Within r²SCAN+D3(BJ)-ATM, RbHS (P21/m, no. 11) (+0.75% isotropic strain within the (010) plane) is found to have an energy relative to the unstrained cell of 0.196 meV/atom and a mean in-plane stress, positive in tension of 0.164 GPa. Cd6BeS7 (R3m) was studied in GW (G0W0 from r²SCAN), where its calculated band gap equals 2.31 eV. AgKC2 (P4/mmm, no. 123) (-2.25% biaxial (110) strain at constant perpendicular cell length) was studied in PBEsol, where its energy relative to the unstrained cell equals 14.53 meV/atom and its mean in-plane stress, positive in tension equals -4.712 GPa. WMo2STe3Se2 (Cm) (-3% biaxial strain in the (001) plane) was studied in HSE06, where its calculated smallest direct gap equals 1.775 eV. Within r2SCAN, CuMgAs (P4/nmm, no. 129) is found to have a lattice constant a of 3.961 Å, a lattice constant c of 6.269 Å, a density of 5.497 g/cm³, a mean distance to the nearest neighbour of 2.582 Å and a mean distance from As to its 9 nearest neighbours of 2.684 Å. Measurements on CuMgAs (P4/nmm) find a = 3.95, c = 6.22 Å (Cu2Sb type). Within PBEsol, MgCd2S2Te (P3m1) (+3% biaxial strain in the (0001) plane) is found to have a calculated band gap of 0.29 eV. Within SevenNet-0 (machine-learned potential), B2AlInPAs3 (Cm, no. 8) is found to have a volume of 18.8 Å³/atom. Within DSH, NiAs-type MgTe (P63/mmc) is found to have a calculated band gap of 1.68 eV. Measurements on MgTe (phase not stated) find a band gap of 3.49 eV. Within HISS, Mg2SrH6 (P-31m, no. 162) is found to have a lowest optical phonon at the zone centre (negative if imaginary) of 123.2 cm⁻¹. Within PET-OMat-S (machine-learned potential), Mg3HgSeTe3 (P3m1, no. 156) is found to have a formation energy of -0.77 eV/atom. In4N3Sb (Pmm2, no. 25) was studied in PBEsol, where its volume equals 18.9 Å³/atom. Within OFR2, WFe2Ni (I4/mmm) is found to have a volume of 11.7 Å³/atom. Cu2TeI6 (R-3, no. 148) was studied in r²SCAN+D4, where its volume equals 35.7 Å³/atom. Within HSE06, ZnZr4C2Sb (P-6m2, no. 187) (using the Zr4SnC2Sb cell parameters) is found to have a density of states within about 0.2 eV of the Fermi level of 0.429 states/eV per atom. Li2MgIn (Fm-3m) was studied in LAK, where its calculated band gap equals 0.00 eV. Within PBEsol, Al3Ru4Ge (P4/mmm, no. 123) (using the Fe4Al3Ge cell parameters) is found to have a density of states within about 0.2 eV of the Fermi level of 0.555 states/eV per atom. CaCdF4 (I41/amd) (on the lattice of CaZnF4) was studied in PBEsol, where its lowest optical phonon at the zone centre (negative if imaginary) equals 99.45 cm⁻¹, its mean electronic relative permittivity equals 2.605, its long-wavelength refractive index (mean over directions) equals 1.614 and its birefringence (extraordinary less ordinary index) equals 0.021. Within HSE06, Hg2Mn2SeTe3 (P3m1, no. 156) (remark: not the ground state) is found to have a net magnetic moment of 1.25 μB/atom. ZnSc2C (P63/mmc, no. 194) was studied in PET-OMat-S (machine-learned potential), where its elastic constant C44 equals 24.87 GPa, its Poisson's ratio (Hill average) equals 0.275, its longitudinal speed of sound in a polycrystal equals 5.508 km/s, its transverse speed of sound in a polycrystal equals 3.067 km/s and its elastic Debye temperature equals 392.5 K. Within r²SCAN+rVV10, Cu2Ni (Cmcm, no. 63) is found to have a calculated band gap of 0.00 eV. BiPb2Sr (P4/mmm, no. 123) (+0.8% isotropic strain within the (110) plane) was studied in LDA, where its volume equals 29.7 Å³/atom. zinc-blende BP (F-43m, no. 216) ([110] axis strained uniaxially by +2%) was studied in GFN1-xTB (tight binding), where its volume equals 12.1 Å³/atom. Experimentally, unstrained BP (F-43m) has a volume of 11.68 Å³/atom (diffraction). SnLa2BaO6 (R3, no. 146) was studied in PBEsol, where its lowest optical phonon at the zone centre (negative if imaginary) equals 82.46 cm⁻¹, its mean electronic relative permittivity equals 4.410, its long-wavelength refractive index (mean over directions) equals 2.100 and its birefringence (extraordinary less ordinary index) equals -0.074. Ag4Pd2Ba (I4/mmm, no. 139) was studied in PET-OMAD-S (machine-learned potential), where its formation energy equals -0.14 eV/atom. Within BEEF-vdW, In3Ir2 (P-3m1, no. 164) is found to have a lowest optical phonon at the zone centre (negative if imaginary) of 79.87 cm⁻¹. InScY2N4 (Cmmm, no. 65) (pressure: 2 GPa) was studied in DD-RSH-CAM, where its calculated band gap equals 2.06 eV. Within WC, ordered Si0.5Ge0.5 (P63/mmc, no. 194) (remark: doubtful: it includes the strain energy of another functional's geometry) is found to have an energy relative to the zinc blende structure of 274.1 meV/atom. Within HSE06, ZrSe2 (P21/m, no. 11) is found to have a calculated band gap of 1.25 eV. Experimentally, ZrSe2 (P-3m1) has a band gap of 1.18 eV. CsAcTeSe (R3m) (+1% uniaxial strain along [11-20]) was studied in rMGGAC, where its calculated band gap equals 2.72 eV. Within DD-r²SCANH, SnMg2GeP4 (I-4, no. 82) is found to have a calculated band gap of 2.38 eV. Sn2TiBa3O9 (P-3m1, no. 164) was studied in PBEsol (remark: doubtful), where its hole mass (harmonic mean over directions) equals 1.053 m_e. Within r2SCAN, CoTa2 (I4/mcm, no. 140) (+2% isotropic strain within the (110) plane) is found to have an energy relative to the unstrained cell of 10.97 meV/atom and a mean in-plane stress, positive in tension of 5.322 GPa.